Computed values

silicon (Si) | spline MEAM (force field) | Voigt–Reuss–Hill shear modulus 48.19 GPa | Hill Young's modulus E_H 124.5 GPa | elastic tensor component C11 141.5 GPa | elastic tensor component C12 78.74 GPa | elastic tensor component C44 64.27 GPa | Hill-averaged Poisson ratio 0.292; vs experiment: shear modulus 64 GPa (300 K), Young's modulus 179 GPa (diamond cubic, 298 K), C11 165.7 GPa (single crystal, 298 K, adiabatic), C12 63.9 GPa (diamond, 300 K), C44 79.5 GPa (single crystal), Poisson's ratio 0.23 (substrate, approximate)
monoclinic GaAl2BAs4 [Cm, No. 8] | GGA-PBE | lattice parameter a 27.12 Å | b lattice parameter 3.803 Å | c lattice constant 6.721 Å | crystal density 4.165 g/cc | mean NN distance 2.317 Å | angle β between the conventional lattice vectors a and c 92.77 degrees
LaAu2Si2 [I4/mmm] | GGA-PBE (remark: without LO-TO splitting) | highest optical phonon frequency at Γ 408 1/cm
monoclinic Ag2In2GeS6 [Cc, No. 9], +2.25% shear strain between [010] and [001] | GGA-PBEsol | hole effective mass (harmonic mean over directions) 0.931 m₀ | energy relative to the unstrained structure 0.715 meV per atom | shearing stress 0.465 GPa
hexagonal gallium nitride (GaN) [P63/mmc, No. 194], at 3 GPa | r2SCAN+rVV10 | cell volume per atom 14.0 A^3/atom; vs experiment: GaN (P63mc) at ambient pressure: volume 11.52 Å³/atom (diffraction)
rhombohedral indium gallium aluminum oxide (InGa2AlO6) [R3, No. 146], +1.12% shear strain between [0001] and [11-20] | r²SCAN | calculated energy gap 3.38 eV
monoclinic Al-Cu-Sn compound Al2CuSn [C2/m, No. 12], at 0.5 GPa | GGA-PBEsol | lattice parameter a 5.425 Å | b lattice parameter 3.160 Å | c lattice constant 9.077 Å | crystal density 5.550 g/cc | mean NN distance 2.612 Å | ⟨d_NN⟩ (Al site, 3-fold coordination) 2.504 Å
monoclinic strontium tantalum tin oxide (Sr2TaSnO6) [C2/m, No. 12] | SevenNet-l3i5 (machine-learned potential) | Voigt–Reuss–Hill shear modulus 51.09 GPa | Hill Young's modulus E_H 133.6 GPa